Computed values

crystal, symmetry, functional, V/N [Å3/atom], observed
GaLaTe2, P21/m, HSE06 hybrid DFT, 29.6, -
Cu3Nb2O8, P-1, r2SCAN+U, 11.5, -
Mo5Ag4O17, P-1, HSE06 hybrid DFT, 14.4, -
Co3Na5F12, P-62m, r2SCAN+U, 11.9, -
WSn3O6, R-3, r2SCAN meta-GGA, 14.8, -
Pr2Si, Pnma, r2SCAN meta-GGA, 29.2, -
Ca4SmO(BO3)3, Cm, r2SCAN+rVV10, 12.5, volume = 12.76 Å³/atom (diffraction)
Hf2CSe MAX phase, -, r2SCAN+rVV10, 15.7, -
ordered CdTe0.25Se0.5S0.25, I-42m, r2SCAN+rVV10, 28.9, -
CdCaSe2, P-4m2, r2SCAN+rVV10, 31.5, -
Co12DyB6, R-3m, r2SCAN meta-GGA, 9.7, -
LuTa3O9, P21/m, r2SCAN meta-GGA, 12.1, -
Bi2PtZr6, P-62m, r2SCAN meta-GGA, 22.8, -
ordered Mg0.5Hg0.5Se0.5S0.5, P3m1, r2SCAN meta-GGA, 26.0, -
Co9Hf2Y, R-3m, r2SCAN meta-GGA, 13.5, -
In4PtY, Cmcm, r2SCAN meta-GGA, 23.0, -